First-principles data

At the PBEsol0 level, In substituting for Ga (site 3 of 4) in Ga4SbAs3 (space group P3m1) (1 in 16) shows a calculated largest energy gap near the Fermi level of 0.901 eV and a calculated energy gap between occupied and unoccupied states of 0.901 eV. When GaAs0.75Sb0.25 (alloy, F-43m) is measured, the band gap is 1.08 eV (film, 300 K, photoemission).
According to B3LYP, the point defect Br(Se) (site 1 of 2) in Mo2SSe2Te (space group P3m1) (1/8 substitution) (remark: doubtful: the moment doesn't fit the electron count, so bands are partly filled on this k-mesh) has a calculated largest energy gap near the Fermi level of 0.236 eV, a calculated energy gap between occupied and unoccupied states of 0.000 eV, a total magnetization of the cell of 0.500 μB and a largest local spin magnetic moment μ_spin of 0.204 μB.
At the PBEsol+D3 level, the neutral point defect Pb(Li) (site 6 of 6) in KNaLi6Pb2O8 (space group P1) (36 atoms per supercell) shows a calculated largest energy gap near the Fermi level of 1.080 eV and a calculated energy gap between occupied and unoccupied states of 0.000 eV.
At the HSE06@PBE level, In substituting for Ga (site 1 of 3) in Ga3Al3P2As4 (space group P3m1) (1 in 9) shows a calculated largest energy gap near the Fermi level of 1.673 eV and a calculated energy gap between occupied and unoccupied states of 1.673 eV.
According to r²SCAN+D4, a neutral Li interstitial in C (space group Fd-3m) (32-atom cell) has a calculated largest energy gap near the Fermi level of 4.229 eV and a calculated energy gap between occupied and unoccupied states of 0.000 eV. As measured, undoped C (diamond II, Fd-3m) has a band gap of 5.47 eV.
According to PBE0@PBE, the neutral point defect V(O) (next to 1 Cd, 1 Mg and 2 Zn) in Mg2CdZnO4 (space group Pm) ((001) biaxial strain ε = +0.8% (indexed on the ordered crystal's axes), 32 atoms per cell) has a calculated largest energy gap near the Fermi level of 3.198 eV and a calculated energy gap between occupied and unoccupied states of 3.198 eV.
According to DFT (PBE), the point defect Pb(Sc) in a sheet of GeSc2Te4 (1/8 substitution) (remark: doubtful: the moment doesn't fit the electron count, so bands are partly filled on this k-mesh) has a calculated largest energy gap near the Fermi level of 0.826 eV and a calculated energy gap between occupied and unoccupied states of 0.000 eV.
At the DFT (r2SCAN) level, the point defect Cd(Li) (next to 4 Bi and 4 Li) in cubic Li3Bi (1/24 substitution) (remark: doubtful) shows a calculated largest energy gap near the Fermi level of 0.317 eV. In the lab, undoped Li3Bi (Fm-3m) shows a band gap of 0.7 eV (thermal gap).
According to DFT (LDA), CdZnSSe (space group R3m) has a calculated largest energy gap near the Fermi level of 0.923 eV and a calculated energy gap between occupied and unoccupied states of 0.923 eV. In the lab, Cd0.5Zn0.5S0.5Se0.5 (wurtzite, P63mc) shows a band gap of 2.45 eV (film, 300 K, optical transmission).
At the mBJ level, Mg substituting for In in zinc-blende InSb (space group F-43m) (1 in 16) shows a calculated largest energy gap near the Fermi level of 0.454 eV and a calculated energy gap between occupied and unoccupied states of 0.000 eV. As measured, undoped InSb (ZnS type, F-43m) has a band gap of 0.17 eV (298 K).
According to PBE0, the point defect Bi(Ti) in HfTiO4 (space group C2/m) (x_Bi = 16.7%) has a calculated largest energy gap near the Fermi level of 2.062 eV, a calculated energy gap between occupied and unoccupied states of 1.861 eV, a total magnetization of the cell of 1 μB and a largest local spin magnetic moment μ_spin of 0.225 μB. Experimentally, HfTiO4 (orthorhombic, Pbcn) has an optical gap of 3.42 eV (film, annealed, indirect allowed transition, XPS Hf:Ti 0.38:0.62, optical absorption).
At the DFT (LDA) level, the neutral point defect V(Mn) in MnSe (space group R-3m) (28 atoms per supercell) (remark: doubtful: the moment doesn't fit the electron count, so bands are partly filled on this k-mesh) shows a calculated largest energy gap near the Fermi level of 0.334 eV and a calculated energy gap between occupied and unoccupied states of 0.000 eV. In experiments on undoped MnSe (NaCl type, Fm-3m), the band gap is 2.5 eV.